First-principles data

| Formula | Symmetry | System | Method | Remark | Result | lab value |
|---|---|---|---|---|---|---|
| monoclinic ZrO2 | P21/c | +1% uniaxial strain along [001] | GGA-PBEsol | - | computed E_gap 3.59 eV | unstrained ZrO2 (P21/c): band gap 5.5 eV |
| scandium tantalum oxide ScTaO4 | I4_1/a | - | revTPSS | doubtful: it includes the strain energy of another functional's geometry | formation enthalpy -3.12 eV per atom | - |
| strontium manganese bismuth oxide SrMn2BiO6 | I4mm | ferromagnetic order | GGA-PBEsol | - | formation enthalpy -1.97 eV per atom | - |
| NaGaSi2O6 clinopyroxene | - | ε = +2.25% along [010], all other strain components zero | GGA-PBE | - | strain-induced change in total energy 2.725 meV/atom; uniaxial stress σ (positive in tension) 3.884 GPa | - |